{"compound": "hexagonal TiO2", "space_group": "P6_222", "system": "+1% (10-10) biaxial strain", "method": "PBE", "remark": "without LO-TO splitting", "maximum zone-center phonon frequency (no LO-TO splitting) [cm^-1]": 950, "experiment": "unstrained TiO2 (rutile, P42/mnm): highest zone-centre phonon = 826 cm⁻¹ (B2g, highest Raman-active mode)"}
{"compound": "tetragonal HfZrN2", "space_group": "P4/mmm", "system": "using the HfTiN2 cell parameters", "method": "PET-MAD-S 1.6 (machine-learned potential)", "remark": "without LO-TO splitting", "maximum zone-center phonon frequency (no LO-TO splitting) [cm^-1]": 586}
{"compound": "forsterite (Mg2SiO4)", "space_group": "Pnma", "method": "PBEsol", "remark": "without LO-TO splitting", "maximum zone-center phonon frequency (no LO-TO splitting) [cm^-1]": 965, "experiment": "highest zone-centre phonon = 987 cm⁻¹ (single crystal, infrared reflectivity)"}
{"compound": "cubic Ag4OS", "space_group": "P-43m", "method": "PBE", "remark": "without LO-TO splitting", "maximum zone-center phonon frequency (no LO-TO splitting) [cm^-1]": 472}
{"compound": "tetragonal Mg4SiGe", "space_group": "P4/mmm", "system": "+3% axial strain in the [100] direction", "method": "PBE", "remark": "without LO-TO splitting", "maximum zone-center phonon frequency (no LO-TO splitting) [cm^-1]": 326}
{"compound": "TiSi2", "space_group": "Fm-3m", "method": "PBEsol", "remark": "without LO-TO splitting", "maximum zone-center phonon frequency (no LO-TO splitting) [cm^-1]": 308}
{"compound": "trigonal Cd2SSe", "space_group": "P3m1", "method": "MACE-MPA-0 (machine-learned potential)", "remark": "without LO-TO splitting", "maximum zone-center phonon frequency (no LO-TO splitting) [cm^-1]": 239}
{"compound": "cubic HfIn3N4", "space_group": "Pm-3m", "method": "GFN1-xTB (tight binding)", "remark": "without LO-TO splitting", "maximum zone-center phonon frequency (no LO-TO splitting) [cm^-1]": 310}